Simulation summary

Within GGA-PBEsol, Li$_3$NbO$_8$ (I$\bar{4}$2m) is found to have a shear modulus (VRH average) of 28.90 GPa, a VRH Young's modulus of 73.55 GPa, a C$_{11}$ of 146.6 GPa, a C$_{12}$ of 32.72 GPa and a C$_{13}$ of 23.29 GPa.

Ti$_4$NbW$_3$Cu$_4$ (P$\bar{1}$) (at 2.5 GPa) was studied in HSE, where its cell volume per atom equals 14.7 Å³ per atom.

Cd$_3$ZnHg$_2$O$_6$ (C2/c) was studied in r²SCAN, where its ΔH$_f$ equals -0.96 eV atom⁻¹.

Within r²SCAN, MgRuCuZn (Pmmm) (+2.4% biaxial strain in the (001) plane) is found to have a longest center-to-vertex distance in the Zn coordination polyhedron of 2.849 angstrom and a perpendicular strain ε$_⊥$ along the (001) normal of -2.085 %.

Within GGA-PBEsol, Mg$_2$GeTe$_4$ (I$\bar{4}$2m) (remark: doubtful) is found to have a static ε$_r$ of 10.0.

Within rVV10, C$_{32}$H$_{34}$N$_2$O$_2$S$_2$ (P$\bar{1}$) (at 4.5 GPa) (remark: doubtful: the cell isn't fully relaxed) is found to have a cell volume per atom of 7.5 Å³ per atom. As measured, C32H34N2O2S2 (P-1) at ambient pressure has a volume of 9.44 Å³/atom (173 K, diffraction).

Within SevenNet-0 (machine-learned potential), InGaAlSb$_3$ (Pm) is found to have an energy per atom referenced to the I4mm atomic arrangement of -3.083 meV/atom.

Within GGA-PBEsol, Co2PtNi (P4/mmm) is found to have a magnetic moment per atom of 1.15 μ_B/atom.